Computed values

We ran LDA on the rhombohedral InGaPAs (11-20) surface (space group R3m) (t_film = 8.3 Å) and found that its theoretical lowest direct band-gap energy E_dir is 1.271 eV.
When a sheet of rhombohedral Bi2Te3 (dibismuth tritelluride) (space group R-3m) (2 ML) is calculated with HSE06@PBE, the theoretical lowest direct band-gap energy E_dir is 0.868 eV. Measurements on bulk Bi2Te3 (R-3m) find a smallest direct gap of 0.18 eV.
When the chalcopyrite zinc tin antimonide (110) surface (t_film = 4.5 Å) is calculated with HSE03, the theoretical lowest direct band-gap energy E_dir is 1.187 eV. Measurements on bulk ZnSnSb2 (chalcopyrite, I-42d) find a band gap of 0.4 eV (298 K).
When the wurtzite zinc(II) sulfide (11-20) surface (t_film = 11.3 Å) is calculated with PBEsol, the theoretical lowest direct band-gap energy E_dir is 2.552 eV. As measured, bulk ZnS (2H, P63mc) has a band gap of 3.91 eV (2 K, gap at Gamma).
When a sheet of α-germanium(II) selenide (space group Pnma) (3 ML) is calculated with PBE0@PBE, the theoretical lowest direct band-gap energy E_dir is 2.017 eV. As measured, GeSe (Pnma) has a smallest direct gap of 1.52 eV (nanostructure, 4 layers, diffuse reflectance).
We ran r2SCAN on a sheet of orthorhombic SnGeSeTe (space group Pmc21) (2 ML) and found that its theoretical lowest direct band-gap energy E_dir is 1.059 eV.
We ran rev-vdW-DF2 on a sheet of monoclinic PtPdSe2S2 (space group Pc) (thickness 1 layer) and found that its theoretical lowest direct band-gap energy E_dir is 1.435 eV.
When a sheet of rhombohedral bismuth(III) iodide (thickness 1 layer) is calculated with PBE+D3(BJ), the theoretical lowest direct band-gap energy E_dir is 2.676 eV. Measurements on bulk BiI3 (R-3) find a smallest direct gap of 1.96 eV (single crystal, spectroscopic ellipsometry).
We ran HSE06@PBE on a sheet of SrSbSe3 (space group R-3) (1 layer) and found that its theoretical lowest direct band-gap energy E_dir is 2.362 eV.
We ran LDA on ScInSe3 (space group P3m1) and found that its theoretical lowest direct band-gap energy E_dir is 0.829 eV.
We ran HSE06@PBE on the (100) surface of Zn3O2S (space group Imm2) (3.5 Å film) and found that its theoretical lowest direct band-gap energy E_dir is 4.084 eV.
When chalcopyrite-type CuPN2 is calculated with PBE+D4, the theoretical lowest direct band-gap energy E_dir is 2.104 eV.